Compound	Symmetry	System	Theory	Modulus of rigidity [GPa]	Young modulus [GPa]	lab value
B2 Be1 Te4	I-4	spin polarization neglected	r2SCAN	45	107	-
Nd3Mg	Pm-3m	-	PBE	21	52	-
IrPS	Pca21	-	PBE	124.8	307	-
Cd1 F6 Si1	R-3	-	r2SCAN+rVV10	7	20	-
anatase-type ZrO2	I41/amd	-	r2SCAN	40	111	ZrO2 (P21/c): Young's modulus = 244 GPa (powder, compiled measurements extrapolated to zero porosity); ZrO2 (monoclinic, P21/c): shear modulus = 96.5 GPa
B4 Co1 Sc1	Cmmm	-	r2SCAN	189	447	-
NaTi2Cd2C	P63/mmc	-	r2SCAN	34	86	-
N3 Sm2 Zr1	P-3m1	-	PBE	122	299	-
TaGe2 (tantalum digermanide)	P6222	-	PBE	104	254	-
Al1 Cs6 Sb3	P21/m	-	r2SCAN+rVV10	9	23	-
Al1 Si1 Yb1	P-6m2	-	r2SCAN	51.9	124	-
Be2 Mn1	P63/mmc	spin polarization neglected	r2SCAN	181	417	-
ThGe	Fm-3m	-	r2SCAN	48.1	123	-
Ir1 K1 Te2	R-3m	-	r2SCAN	28	70	-
full-Heusler LuPd2Pb	-	-	r2SCAN	28	78	-
Pt2CuGa4	P4/mmm	-	r2SCAN	21.4	60.9	-